r2SCAN+rVV10 gives ScPdCu4 [F-43m] a volume of 13.2 Å³/atom.

DFT-HSE06 predicts that ruthenium (+3% uniaxial strain along [11-20]) has a volume of 13.4 Å³/atom. In experiments on unstrained Ru (P63/mmc), the volume is 13.57 Å³/atom (diffraction).

SevenNet-l3i5 (machine-learned potential) predicts that HfZr3N2 [Amm2] has a volume of 16.2 Å³/atom.

MACE-MPA-0 (machine-learned potential) gives cubic HfNb [Fd3̄m, #227] a volume of 20.2 Å³/atom.

DFT-PBEsol predicts that rocksalt zirconium carbide (+1.5% biaxial strain in the (110) plane) has a volume of 13.0 Å³/atom. Experimentally, unstrained ZrC (Fm-3m) has a volume of 12.98 Å³/atom (298 K, diffraction).

PET-OMat-S (machine-learned potential) predicts that D022 NbNi₃ has a volume of 12.4 Å³/atom. Experiment gives NbNi3 (I4/mmm) a volume of 12.14 Å³/atom (diffraction).

DFT-r2SCAN predicts that trigonal RbNaPtF₆ [P312, #149] has a volume of 18.4 Å³/atom.

rVV10 predicts that monoclinic HfPt₂Se₅Te [Cm, #8] has a volume of 25.0 Å³/atom.